crystal, symmetry, case, method, calculated bandgap [eV], measured
Mg2Cd2Te3S, Pm, -, RS-DDH, 2.58, -
LiO8, C2, -1.6% biaxial strain in the (001) plane, HSEsol, 0.00, -
CaAg2La, Fm-3m, -, MN12-L, 0.00, -
wolframite-type MgWO4, -, +3.38% shear strain between [100] and [010], HSEsol, 4.80, "MgWO4 (P2/c): optical gap = 4.17 eV (at an unstated temperature, by ultraviolet–visible spectroscopy, on a sample made by solid-state reaction)"
Hg3Ga3Sb2AsTe3, Cm, -, mBEEF, 0.00, -
V3Al, Cmmm, -, LDA, 0.00, "V3Al (phase not stated): band gap = 0 eV (a metal, no gap)"
Hf2TaC2N, I4mm, -, HSE06, 0.00, -
SrTiF6, Fm-3m, on the lattice of SrGeF6, M08-HX, 11.38, -
As, R-3m, -, vdW-DF-cx, 0.50, As (grey amorphous): band gap = 1.2 eV (300 K)
CdI2-type NiO2, -, +1.5% uniaxial strain along [1-100], rev-vdW-DF2, 0.66, -
AgHgAsO4, I-4, -, HSE06, 1.66, -
VMoO5, P4/n, -, HISS, 3.63, band gap = 1.6 eV (photoacoustic spectroscopy)
SrCa2SSe2, Immm, -2.4% biaxial strain in the (001) plane, r²SCAN, 2.35, -
Cs2AgCl7, I4/mmm, +0.8% uniaxial strain along [001], BEEF-vdW, 0.85, -
WV2S5Te, Cm, -, HISS, 0.00, -
Pd2P, Fm-3m, -, PBEsol, 0.00, -
ordered Hf0.5Zr0.5O2, Pc, -, HSE06, 5.47, -
Ba2BiNbO6, R-3, +2% biaxial strain in the (0001) plane, HSE06, 3.18, "Ba2BiNbO6 (double perovskite, R-3): band gap = 2.8 eV (film, 300 K, UV-vis-NIR absorption)"
Cu2HgSiSe3S, Cm, -, GW (G0W0@r2SCAN), 0.63, -
Zn2Y2Cu2As3P, Cm, -1% biaxial strain in the (001) plane, HSE06, 0.38, -
Ti2HfSn, Cmcm, -, PBEsol, 0.00, -
Li2SOH2, Pmn21, -, r²SCAN, 3.79, -
In2GaPSb2, P-4m2, -, B3PW91, 0.65, -
CuGaC4N4, P-43m, -, HSE06, 4.67, -